1. Ru6Ag7Ge2Si3 [P4/mmm]: r2SCAN volume 14.7 Å³/atom
2. Ag2HgSiTe4 [Pc]: r2SCAN volume 31.6 Å³/atom
3. Sc2RhIr [Fm-3m]: r2SCAN volume 16.6 Å³/atom
4. Cu3Ga2VO6 [C2/m]: r2SCAN+U volume 11.1 Å³/atom
5. VSi2O2N3 [Cmcm]: r2SCAN volume 9.2 Å³/atom
6. LiNbO2 [P63/mmc]: HSE06 volume 9.4 Å³/atom [expt.: volume = 9.66 Å³/atom (diffraction)]
7. Bi2Po5 [R-3m]: r2SCAN+D4 volume 36.2 Å³/atom
8. TaSiP [P4/nmm]: r2SCAN volume 15.1 Å³/atom
9. FeV2O6 [C2/c]: r2SCAN+U volume 16.4 Å³/atom
10. Cs6PtBi2 [R-3m]: r2SCAN volume 47.8 Å³/atom
11. cesium metaniobate [P-42_1c]: r2SCAN volume 22.0 Å³/atom [expt.: CsNbO3 (P21/c): volume = 18.67 Å³/atom (diffraction)]
12. La2MgPd [Fm-3m]: r2SCAN volume 27.7 Å³/atom
13. thallium(I) metaborate [P4_1]: r2SCAN volume 16.2 Å³/atom [expt.: volume = 15.91 Å³/atom (diffraction)]
14. Hf2AsTe2 [R-3m]: r2SCAN+rVV10 volume 25.8 Å³/atom
15. Be4Al3Si5C7N3 [R3m]: r2SCAN+rVV10 volume 9.4 Å³/atom
16. Ba10Mg2Al2OsTa2W3O30 [Immm]: r2SCAN+U volume 13.1 Å³/atom
17. BiCdTeI3 [P3m1]: r2SCAN volume 39.6 Å³/atom
18. cubic perovskite strontium metasilicate: r2SCAN+rVV10 volume 9.7 Å³/atom [expt.: SrSiO3 (C2/c): volume = 14.87 Å³/atom (293 K, diffraction)]
19. Er7Ir2Se2 [Imm2]: r2SCAN volume 24.0 Å³/atom
20. ThPaSbTe [P4/nmm]: r2SCAN volume 28.0 Å³/atom
21. denningite-type MnTe2O5: r2SCAN+U volume 15.7 Å³/atom [expt.: volume = 15.85 Å³/atom (diffraction)]
22. silicon dicarbide [P4_2/mmc]: r2SCAN volume 11.4 Å³/atom
23. Co2Fe4TeSe5 [P-6m2]: r2SCAN volume 17.5 Å³/atom
24. AgBi2InS5 [C2/m]: r2SCAN volume 23.8 Å³/atom